Au (Fm-3m)
functional: SevenNet-l3i5 (machine-learned potential)
volume: 18.1 Å³ per atom
lab value: volume = 16.96 Å³/atom (diffraction)

ordered CuS$_{0.5}$Se$_{0.5}$ (No. 187)
functional: PBE
volume: 16.2 Å³ per atom

ordered Sn$_{0.25}$Si$_{0.25}$Ge$_{0.5}$ (No. 115), +1% isotropic strain within the (001) plane
functional: LDA
volume: 24.8 Å³ per atom

barium lead tin oxide BaPb$_{2}$Sn$_{3}$O$_{9}$ (No. 123), +2% isotropic strain within the (001) plane
functional: PBE
volume: 14.7 Å³ per atom

δ-NbN
functional: r²SCAN
volume: 10.7 Å³ per atom
lab value: volume = 10.52 Å³/atom (diffraction)

Pt$_{3}$TeSe$_{5}$ (No. 8), -1.6% isotropic strain within the (010) plane
functional: PBE+D3(BJ)
volume: 20.0 Å³ per atom

Ti$_{3}$CN$_{2}$ (No. 164), +1% isotropic strain within the (0001) plane
functional: PBE
volume: 9.9 Å³ per atom

fluorite CaF$_{2}$
functional: LDA
volume: 12.5 Å³ per atom
lab value: volume = 13.58 Å³/atom (diffraction)